DFT results

## NbCrN2 [No. 123], -1.5% uniaxial strain parallel to [100]
r2SCAN results
computed energy band gap: 0.0 eV

## CdHgSTe [No. 156], -1.5% (0001) biaxial strain, out-of-plane dimension fixed
PBEsol results
computed energy band gap: 0.0 eV

## HgCdSe2 [No. 186], fixed HgZnSe2 cell
HSE06 results
computed energy band gap: 0.8 eV

## TiGe2TaO6 [Fm-3m]
PBE results
computed energy band gap: 0.0 eV

## Zn2Ga2O5 [No. 194], fixed Zn2In2O5 cell
revPBE results
computed energy band gap: 0.6 eV

## chalcopyrite CdSiAs2 [I-42d], +3% biaxial strain in the (001) plane
B3LYP results
computed energy band gap: 1.1 eV
experimental value: unstrained CdSiAs2 (chalcopyrite, I-42d): band gap = 1.55 eV (at Γ)

## Ga2PAs [No. 8], +1.5% uniaxial strain parallel to [100]
HSE06@PBE results
computed energy band gap: 1.7 eV
experimental value: unstrained Ga2PAs (alloy, F-43m): band gap = 2.0 eV (300 K)

## molybdenum monocarbide [No. 194], fixed MoN cell
SCAN results
computed energy band gap: 0.0 eV
experimental value: unstrained MoC (phase not stated): band gap = 0 eV (a metal, no gap)